DFT results

In4BAs2PSb2 (space group Cm, no. 8), (001) plane strained biaxially by -2.4% | DFT (PBEsol) (remark: without LO-TO splitting) | highest optical phonon frequency at Γ: 584 cm-1
Y2LuAlO6 (space group R-3, no. 148), (10-10) plane strained biaxially by +2% | r2SCAN+D3(BJ)-ATM | mean clamped-ion dielectric constant: 3.944 | n_avg (long-wavelength limit, mean over directions): 1.986
YAg2Si2 (space group I4/mmm, no. 139) | HISS (remark: without LO-TO splitting) | highest optical phonon frequency at Γ: 499 cm-1
HfNb3Sn2 (space group Amm2, no. 38) | r2SCAN meta-GGA | E_f: -0.21 eV atom⁻¹
In2SbBi (space group P-4m2, no. 115) | DFT (PBEsol) (remark: without LO-TO splitting) | highest optical phonon frequency at Γ: 165 cm-1
Ta2Nb2C3 (space group R3m, no. 160) | r2SCAN+rVV10 | average volume per atom: 12.3 Å3/atom
RbMg4Sb3 (space group R-3m, no. 166) | PET-MAD-S 1.6+D3(BJ) (machine-learned potential) | bulk modulus K: 30 GPa
ordered Ba2.5Ca0.5SrTa2O9 (space group P-6, no. 174) | r2SCAN meta-GGA | E_f: -3.24 eV atom⁻¹
KCaScF6 (space group P-6) | HSE06 hybrid DFT | calculated Eg: 8.50 eV
Nb3Mo3RuRh (space group Pmm2) | PET-OMat-S (machine-learned potential) | arithmetic mean of the Voigt and Reuss shear moduli: 97.74 GPa | VRH Young's modulus: 256.0 GPa | Poisson's ratio (Hill): 0.310 | longitudinal wave velocity of the polycrystalline aggregate: 6.016 km/s | transverse wave speed cT in a polycrystalline solid: 3.159 km/s | Debye temperature from elastic constants: 414.6 K
Co2FeAl (space group Fm-3m, no. 225), under uniaxial strain of -3.6% in the [001] direction, other dimensions fixed | DFT (PBEsol) | calculated Eg: 0.00 eV
CuAgCoBr4 (space group I-4) | HSE06 hybrid DFT | maximum local spin moment: 2.657 μB
RbBa2SbO (space group P4/mmm, no. 123) | MACE-MPA-0 (machine-learned potential) | arithmetic mean of the Voigt and Reuss shear moduli: 21.40 GPa | VRH Young's modulus: 54.02 GPa | elastic stiffness constant C11: 73.15 GPa | elastic stiffness constant C12: 28.33 GPa | elastic stiffness constant C13: 16.60 GPa | elastic stiffness constant C33: 72.34 GPa
Ga2SnI6 (space group R3, no. 146) | SevenNet-0+D3(BJ) (machine-learned potential) | average volume per atom: 39.3 Å3/atom
CaHgO2 (space group R-3m), +3% uniaxial strain along [11-20] | DFT (PBEsol) | calculated Eg: 2.39 eV
ordered Ba0.5Sr0.5Au2AgZn2 (space group C2/m, no. 12), at 6 gigapascals | vdW-DF-cx | calculated Eg: 0.00 eV
Ta2CrFe (space group Fm-3m, no. 225), +3% (001) biaxial strain, out-of-plane dimension fixed | r2SCAN+rVV10 | DOS within ~0.2 eV of EF: 0.301 states/eV per atom | Fermi velocity averaged over the Fermi surface: 3.671 10⁵ m/s | energy difference ΔE with respect to the unstrained lattice: 45.65 meV/atom | ⟨σ∥⟩ (tension positive): 16.08 GPa
1T-SnSe2 (space group P-3m1), +1% uniaxial strain along [0001] | r2SCAN+D3(BJ) | wavenumber of the lowest-lying optical phonon at the Brillouin zone centre (negative if imaginary): 121.5 cm-1 | mean κ_lat (T = 300 K): 6.883 W/m·K | κL (⊥ c, 300 K): 9.661 W/m·K | c-axis phonon thermal conductivity κph at T = 300 K: 1.328 W/m·K | κl,avg (300 K, no isotope scattering): 7.010 W/m·K; vs observed: unstrained SnSe2 (P-3m1): thermal conductivity = 0.9 W/(m K) (single crystal, along c, 300 K, laser flash), thermal conductivity = 6.9 W/(m K) (single crystal, in the basal plane, 300 K, laser flash)
ordered Si0.3Ge0.7 (space group R3m, no. 160) | GFN1-xTB (tight binding) | average volume per atom: 23.6 Å3/atom
ordered Cd0.25Zn0.75Se0.75Te0.25 (space group Cm, no. 8), +1.5% [001] uniaxial strain | MACE-MPA-0 (machine-learned potential) | average volume per atom: 26.9 Å3/atom
L12 Pt3Sn, (001) plane strained biaxially by -1% | DFT (PBEsol) | DOS within ~0.2 eV of EF: 0.301 states/eV per atom | Fermi velocity averaged over the Fermi surface: 3.199 10⁵ m/s | energy difference ΔE with respect to the unstrained lattice: 2.604 meV/atom | ⟨σ∥⟩ (tension positive): -2.664 GPa
Hg2SiSeS3 (space group P1) | DFT (PBEsol) (remark: doubtful) | harmonic mean of the directional hole effective masses: 0.564 mₑ
VNiIrPt (space group Pmmm) | DFT (PBEsol) | DOS within ~0.2 eV of EF: 1.085 states/eV per atom | Fermi velocity averaged over the Fermi surface: 2.297 10⁵ m/s | spin polarization near the Fermi level: 31.79 % | arithmetic mean of the Voigt and Reuss shear moduli: 141.3 GPa | VRH Young's modulus: 364.2 GPa | maximum local spin moment: 0.402 μB
ordered Cs1.5Rb0.5AuP (space group Pm, no. 6) | r2SCAN meta-GGA | calculated Eg: 0.95 eV
Ti4C3 (space group C2/m, no. 12) | r2SCAN+SOC | average volume per atom: 11.5 Å3/atom
ordered Mg0.5Zn0.25Hg0.25S (space group P-42m, no. 111) | r2SCANh | average volume per atom: 22.5 Å3/atom
Sr2AuP (space group R3m) | PET-MAD-S 1.6 (machine-learned potential) | Debye temperature from elastic constants: 188.1 K
YSO (space group Cmce, no. 64) | DFT (PBEsol) | harmonic mean of the directional hole effective masses: 0.584 mₑ | arithmetic mean of the Voigt and Reuss shear moduli: 54.98 GPa | VRH Young's modulus: 141.6 GPa | Poisson's ratio (Hill): 0.287 | longitudinal wave velocity of the polycrystalline aggregate: 6.261 km/s
LaNiGe2Si (space group I4mm, no. 107) | optB88-vdW | DOS within ~0.2 eV of EF: 0.257 states/eV per atom
YAl2Ge2 (space group P-3m1, no. 164) | DFT (PBEsol) | E_f: -0.46 eV atom⁻¹
Ca2MgTe3 (space group P-3m1, no. 164) | SCAN | average volume per atom: 30.3 Å3/atom
ordered AlP0.5Sb0.5 (space group Pmc2_1, no. 26), (001) plane strained biaxially by -0.5% | GLLB-SC | calculated Eg: 1.69 eV